Computed values

| compound | space group | theory | volume [Å³ per atom] | experimental value |
|---|---|---|---|---|
| Pb2TeSe | P4/mmm | GFN1-xTB (tight binding) | 28.2 | - |
| 2H-WSSe | P63mc | PET-MAD-S 1.6+D3(BJ) (machine-learned potential) | 19.2 | - |
| monoclinic TaNb3PN3 | #6 | GGA-PBEsol | 11.9 | - |
| α-lithium oxide | - | GGA-PBEsol | 8.0 | volume = 8.22 Å³/atom (diffraction) |
| NaSbO2 | C2/c | LDA | 14.4 | - |
| monoclinic niobium diarsenide (NbAs2) | #12 | GGA-PBE | 18.3 | volume = 18.01 Å³/atom (295 K, diffraction) |
| monoclinic mercury indium gallium selenide (HgInGaSe4) | #5 | GGA-PBEsol | 26.5 | - |
| monoclinic antimony sulfoiodide (SbSI) | #11 | GGA-PBEsol | 32.2 | SbSI (Pnma): volume = 29.73 Å³/atom (diffraction) |
| TiAlO3 | R3c | MACE-MPA-0 (machine-learned potential) | 9.6 | - |
| orthorhombic platinum nickel silicide (PtNiSi2) | #31 | MACE-MPA-0 (machine-learned potential) | 13.8 | - |
| In2Al2AsSb3 | Amm2 | MACE-MPA-0 (machine-learned potential) | 31.1 | - |
| tetragonal scandium niobate (ScNbO4) | #119 | GGA-PBEsol | 13.0 | - |
| In2AlP3 | Imm2 | PET-OMAD-S (machine-learned potential) | 23.6 | - |
| rhombohedral chromium molybdenum silicide (Cr3Mo3Si2) | #155 | GGA-PBE | 13.2 | - |
| trigonal Ba3Sr2Ta2Nb2O15 | #156 | r²SCAN | 14.0 | - |
| Zn2SiO4 | Pbam | r2SCAN+D3(BJ) | 9.0 | Zn2SiO4 (R-3): volume = 12.42 Å³/atom (diffraction) |